{"compound": "Sc₆Sn₂O (scandium tin oxide)", "space_group": "#164", "method": "DFT-PBEsol", "volume [Å³ per atom]": 19.2}
{"compound": "ZrMo₂Se₄Te₂", "space_group": "#8", "system": "+3% isotropic strain within the (010) plane", "method": "r²SCAN+rVV10", "volume [Å³ per atom]": 24.9}
{"compound": "body-centered cubic Ag₃PO₄", "method": "DFT-r2SCAN", "median energy of the optical transitions [eV]": 8.294}
{"compound": "Fe3Co", "space_group": "Immm", "system": "+4.5% biaxial strain in the (010) plane", "observed": "unstrained Fe0.75Co0.25 (alloy, Im-3m): saturation moment per atom = 2.45 μB (magnetization)", "method": "DFT-PBEsol", "net magnetic moment [μB per atom]": 2.38}
{"compound": "Zn₂Si₂PSb₂As", "space_group": "#1", "system": "P1 configuration, 50% heteroatomic pairs", "method": "PET-MAD-S 1.6 (machine-learned potential)", "bulk modulus [GPa]": 62}
{"compound": "PtFeP₂ (platinum iron phosphide)", "space_group": "#11", "method": "DFT-r2SCAN", "theoretical band gap [eV]": 0.00}
{"compound": "Li2InNiF8", "space_group": "Cmmm", "system": "at 6 GPa", "method": "HSE12", "largest spin moment on one atom [μB]": 0.907}
{"compound": "PdCo₂PtSn₂ intermetallic", "space_group": "#156", "method": "DFT-r2SCAN", "bulk modulus [GPa]": 122}